FrRbK2Cl4 (P2/m) was studied in DD-RSH-CAM, where its theoretical band gap equals 8.3 eV. Within DFT (r2SCAN), ZrNi2Si3 (I4/mmm) is found to have a theoretical band gap of 0.0 eV. MoRh2Pt (Pmm2) (ε_[010] = +1.5%, uniaxial) was studied in vdW-DF-C09, where its theoretical band gap equals 0.0 eV. As2SSe2 (C2/m) (P = 0.5 GPa) was studied in r2SCAN+rVV10, where its theoretical band gap equals 0.8 eV. Measurements on As2SSe2 (amorphous) at ambient pressure find an optical gap of 1.94 eV. Within LDA (VWN), TiSHCl (R3m) ((0001) biaxial strain, ε = +0.8%) is found to have a theoretical band gap of 1.2 eV. Mn3Si (Fm-3m) was studied in AM05+SOC (remark: doubtful), where its theoretical band gap equals 0.0 eV. Experimentally, Mn3Si (Fm-3m) has a band gap of 0 eV (a metal, no gap). ScAgTiSe4 (Imma) (on the lattice of ScAgZrSe4) was studied in hybrid DFT (HSE06), where its theoretical band gap equals 0.7 eV. tetragonal WO3 (P4/ncc) (ε_[100] = +3.6%, uniaxial) was studied in DFT (r2SCAN), where its theoretical band gap equals 0.8 eV. In the lab, unstrained WO3 (phase not stated) shows a band gap of 2.8 eV (indirect, approximate). Within HSE12, Fe6InSb (P4/mmm) is found to have a theoretical band gap of 0.0 eV. Within DFT-PBEsol, YGeNO2 (I212121) (on the lattice of YTiNO2) is found to have a theoretical band gap of 0.6 eV. Bi3SbTe3 (P21/m) was studied in hybrid DFT (HSE06), where its theoretical band gap equals 0.8 eV. Within hybrid DFT (HSE06), RbSeO2F (P21/m) ((001) biaxial strain, ε = -1.6%) is found to have a theoretical band gap of 5.2 eV. Within EV93, Ga4NP3 (P3m1) is found to have a theoretical band gap of 0.0 eV. Within PBEsol+DMFT, Cd2CrAl3O8 (R-3m) is found to have a theoretical band gap of 3.1 eV. C6H8B2O4 (P-1) ((010) biaxial strain, ε = +2.4%) was studied in N12-SX, where its theoretical band gap equals 4.4 eV. CoPtAgAl3 (I4/mmm) was studied in hybrid DFT (HSE06), where its theoretical band gap equals 0.0 eV. Within DFT-PBEsol, Y2ScBiS6 (C2/m) is found to have a theoretical band gap of 0.5 eV. Within hybrid DFT (HSE06), Sr3Zn (P4/mmm) ((001) biaxial strain, ε = +1%) is found to have a theoretical band gap of 0.0 eV. CaMg2Ir (Cmcm) ((001) biaxial strain, ε = -1%) was studied in SCAN+rVV10, where its theoretical band gap equals 0.0 eV. Within r2SCANh, Au2HfS2Se (C2/m) is found to have a theoretical band gap of 0.9 eV. Within hybrid DFT (HSE06), PdFeO2 (R-3m) is found to have a theoretical band gap of 0.0 eV. Within hybrid DFT (HSE06), Cu2GaAlSe4 (Fmm2) is found to have a theoretical band gap of 1.4 eV. When CuAl0.5Ga0.5Se2 (alloy) is measured, the band gap is 2.21 eV (single crystal, 10 K, from A exciton series, wavelength-modulated reflectivity). Within BEEF-vdW, MnFe6Pd (Pmm2) is found to have a theoretical band gap of 0.0 eV. Within MS0, C7H6Bi2 (P21) is found to have a theoretical band gap of 1.4 eV.